Computed values

When SnGe3 (space group P-4m2) ((100) in-plane biaxial strain of +1%) is calculated with DFT (LDA), the density of states within about 0.2 eV of the Fermi level is 0.039 states/eV per atom, the energy relative to the unstrained cell is 2.073 meV/atom and the mean in-plane stress, positive in tension is 1.361 GPa.
We ran DFT-PBEsol on a sheet of FeBr2 (+1% biaxial strain in its plane) and found that its density of states within about 0.2 eV of the Fermi level is 0.894 states/eV per atom, its spin polarisation near the Fermi level is -100 %, its largest spin moment on one atom is 3.456 μB, its energy relative to the unstrained cell is 1.077 meV/atom and its mean in-plane stress, positive in tension is 0.491 N/m.
When CoNiSi2 (space group Pmm2) is calculated with DFT-PBEsol, the density of states within about 0.2 eV of the Fermi level is 0.398 states/eV per atom, the mean Fermi velocity is 3.728 10⁵ m/s, the spin polarisation near the Fermi level is -22.13 % and the largest spin moment on one atom is 0.282 μB.
We ran vdW-DF-C09 on Ni2CN (space group P4/mmm) and found that its density of states within about 0.2 eV of the Fermi level is 0.784 states/eV per atom, its mean Fermi velocity is 3.403 10⁵ m/s, its shear modulus (Hill average) is 76.86 GPa, its Young's modulus (Hill average) is 212.0 GPa, its elastic constant C11 is 402.9 GPa and its elastic constant C12 is 277.6 GPa.
When Zr2MoN3 (space group P-3m1) is calculated with DFT (LDA), the density of states within about 0.2 eV of the Fermi level is 0.490 states/eV per atom.
When GaCo3Fe2 (space group P4/mmm) ((100) in-plane biaxial strain of -3%) is calculated with DFT-PBEsol, the density of states within about 0.2 eV of the Fermi level is 0.590 states/eV per atom, the spin polarisation near the Fermi level is -37.72 %, the largest spin moment on one atom is 2.688 μB and the mean in-plane stress, positive in tension is -6.741 GPa.
We ran DFT-PBE on Co2Fe2Mn (space group Fmmm) ((001) in-plane biaxial strain of +2.25%) and found that its density of states within about 0.2 eV of the Fermi level is 1.133 states/eV per atom, its spin polarisation near the Fermi level is 8.00 % and its largest spin moment on one atom is 2.483 μB.
We ran DFT-PBE on Zn4S3Se (space group Cmmm) (remark: doubtful) and found that its density of states within about 0.2 eV of the Fermi level is 0.162 states/eV per atom.
When a sheet of ReWS3Se (uniaxial strain of +3% in the sheet plane, transverse to the shortest primitive vector) is calculated with DFT (LDA), the density of states within about 0.2 eV of the Fermi level is 0.525 states/eV per atom.
When Cu4O2SeS (space group P2) (-2.25% biaxial strain in the (001) plane) is calculated with DFT-r2SCAN, the density of states within about 0.2 eV of the Fermi level is 0.417 states/eV per atom.
When GaInNSb (space group Pmm2) is calculated with DFT-PBE, the density of states within about 0.2 eV of the Fermi level is 0.307 states/eV per atom and the mean Fermi velocity is 7.105 10⁵ m/s.
When MoVTe4 (space group P-6m2) is calculated with DFT-PBEsol, the density of states within about 0.2 eV of the Fermi level is 0.292 states/eV per atom, the spin polarisation near the Fermi level is -25.60 % and the largest spin moment on one atom is 0.835 μB.
When PtTiSe4 (space group P-3m1) (constrained to the CrPtSe4 lattice) is calculated with DFT (LDA), the density of states within about 0.2 eV of the Fermi level is 0.325 states/eV per atom.
We ran optB88-vdW on VNbAsP (space group Imm2) and found that its density of states within about 0.2 eV of the Fermi level is 0.346 states/eV per atom and its mean Fermi velocity is 2.478 10⁵ m/s.
When NbHfCo4Si4 (space group Cmmm) is calculated with DFT-PBEsol, the density of states within about 0.2 eV of the Fermi level is 0.499 states/eV per atom.
When CsCl-type AlFe (+2% uniaxial deformation along [001]) is calculated with DFT-r2SCAN, the density of states within about 0.2 eV of the Fermi level is 0.765 states/eV per atom, the mean Fermi velocity is 2.780 10⁵ m/s, the spin polarisation near the Fermi level is -78.28 %, the largest spin moment on one atom is 0.892 μB, the energy relative to the unstrained cell is -2.023 meV/atom and the uniaxial stress, positive in tension is -8.374 GPa. As measured, unstrained AlFe (Pm-3m) has an ordered moment of 0 μB (for Fe).
We ran DFT-PBE on W3Cu (space group P2/m) (on the lattice of W3Ag) and found that its density of states within about 0.2 eV of the Fermi level is 0.750 states/eV per atom.
When CoNiPBr (space group P3m1) is calculated with DFT-r2SCAN (remark: doubtful), the density of states within about 0.2 eV of the Fermi level is 0.471 states/eV per atom and the spin polarisation near the Fermi level is -40.26 %.
When PtNiSi2 (space group Pmc21) (at 10 GPa) is calculated with DFT-PBEsol, the density of states within about 0.2 eV of the Fermi level is 0.214 states/eV per atom.
When SnIn4Ag5 (space group Cm) is calculated with DFT (LDA), the density of states within about 0.2 eV of the Fermi level is 0.344 states/eV per atom.
We ran DFT-PBEsol on MnS2 (space group Pnnm) (remark: not the ground state; doubtful) and found that its density of states within about 0.2 eV of the Fermi level is 0.307 states/eV per atom and its spin polarisation near the Fermi level is -15.11 %.
When Nb5Ti (space group P2/m) (constrained to the ZrNb5 lattice) is calculated with DFT-PBE, the density of states within about 0.2 eV of the Fermi level is 1.627 states/eV per atom.
We ran DFT-PBEsol on CoPd5Si2Ge (space group Amm2) (-2% uniaxial deformation along [100]) and found that its density of states within about 0.2 eV of the Fermi level is 0.455 states/eV per atom, its energy relative to the unstrained cell is 1.164 meV/atom and its uniaxial stress, positive in tension is -1.161 GPa.
We ran LAK on MoW4CAs4 (space group P3m1) ((11-20) in-plane biaxial strain of -2.25%) and found that its density of states within about 0.2 eV of the Fermi level is 0.331 states/eV per atom.
We ran DFT (LDA) on MoWGe2Si2 (space group Amm2) ((001) in-plane biaxial strain of +2%) (remark: doubtful) and found that its density of states within about 0.2 eV of the Fermi level is 0.133 states/eV per atom.
When Pb2BiTaO6 (space group P4/mmm) (on the lattice of Ba2BiTaO6) is calculated with RPBE, the density of states within about 0.2 eV of the Fermi level is 0.110 states/eV per atom.
When Nb2Ti3N5 (space group R-3m) is calculated with DFT-PBEsol, the density of states within about 0.2 eV of the Fermi level is 0.406 states/eV per atom.
We ran DFT-PBE on Pt2GeSi (space group Pmma) ((001) in-plane biaxial strain of +1%) and found that its density of states within about 0.2 eV of the Fermi level is 0.181 states/eV per atom.
When TaNbTi2Si4 (space group Pmmm) ((010) in-plane biaxial strain of -0.8%) is calculated with DFT-PBEsol (remark: doubtful: the k-mesh, or the interpolation on it, may be too coarse), the density of states within about 0.2 eV of the Fermi level is 0.534 states/eV per atom.
We ran DFT-PBEsol on Sc2PCl (space group Fmmm) (at 6 GPa) and found that its density of states within about 0.2 eV of the Fermi level is 0.571 states/eV per atom.
When RhCu3 (space group Cmme) (at 4 GPa) is calculated with BLYP, the density of states within about 0.2 eV of the Fermi level is 0.745 states/eV per atom.
We ran revTPSS on NiCdSeTe (space group R3m) and found that its density of states within about 0.2 eV of the Fermi level is 1.002 states/eV per atom and its mean Fermi velocity is 3.716 10⁵ m/s.